Within HSE06, AgIr(SO₄)₂ (#12) is found to have a computed E_gap of 3.66 eV. Sr₂F₅ (#72) was studied in HSE06, where its computed E_gap equals 0.00 eV. MgSnAsP (I212121) was studied in DD-r²SCANH with spin-orbit coupling, where its computed E_gap equals 1.99 eV. MnZr₂₄W₇N₄₈ (#8) was studied in HSE06, where its computed E_gap equals 1.35 eV. Within HSE06, Mg16Cr7NbN24 (Pm) is found to have a computed E_gap of 1.79 eV. Within QSGW, Bi2TeS2 (R3m) is found to have a computed E_gap of 1.35 eV. CuPtPS₂ (#36) was studied in HSE06, where its computed E_gap equals 0.72 eV. Within DD-r²SCANH with spin-orbit coupling, Na₃AgS₂ (#72) is found to have a computed E_gap of 4.27 eV. Li4Cr3Ti3V2O16 (Cm) was studied in HSE06, where its computed E_gap equals 2.03 eV. Within HSE06, Cu₂Cd₃P₁₀ (#160) is found to have a computed E_gap of 1.49 eV. Within r2SCAN, La2Pd3Al2 (Cmcm) is found to have a computed E_gap of 0.00 eV. Within TASK, SrGa₂B₂O₇ (#63) is found to have a computed E_gap of 6.24 eV. As measured, ZnMoO4 (wolframite, P2/c) has a band gap of 3.22 eV. ZnMoO₄ (#12) was studied in HSE06, where its computed E_gap equals 5.15 eV. Within r²SCAN+rVV10, LaYSc2Te6 (P21/c) is found to have a computed E_gap of 0.60 eV. BaSrHfZrO6 (F-43m) was studied in HSE06, where its computed E_gap equals 5.00 eV. Within HSE06, Lu17PdAl6O36 (P1) is found to have a computed E_gap of 2.48 eV. In the lab, In2O3 (R-3c) shows an optical gap of 3.7 eV (corundum (α)). Within HSE06, corundum-type In₂O₃ is found to have a computed E_gap of 2.74 eV. HgCd₂S₃ (#9) was studied in DD-r²SCANH with spin-orbit coupling, where its computed E_gap equals 1.79 eV. Ca₃Sb₂Te₂S₄ (#166) was studied in HSE06, where its computed E_gap equals 1.54 eV. CsHgTe (C2/m) was studied in HSE06, where its computed E_gap equals 1.97 eV. gahnite (ZnAl₂O₄) was studied in G0W0 with spin-orbit coupling, where its computed E_gap equals 7.26 eV. Rb₂Sr(SeO₃)₂ (#166) was studied in HSE06, where its computed E_gap equals 5.70 eV. In the lab, Sm2Te3 (Pnma) shows a band gap of 0.7 eV. Within HSE06, Sm2Te3 (Immm) (remark: 4f levels left out) is found to have a computed E_gap of 1.10 eV. Ra₈HfZr₇O₂₄ (#139) was studied in HSE06, where its computed E_gap equals 4.73 eV.